How well do first-principles methods describe AgFe2S3 (P21/c)?

Volume. Calculations give 20.65 Å³/atom with r²SCAN. Measurements give 20.59 Å³/atom (diffraction).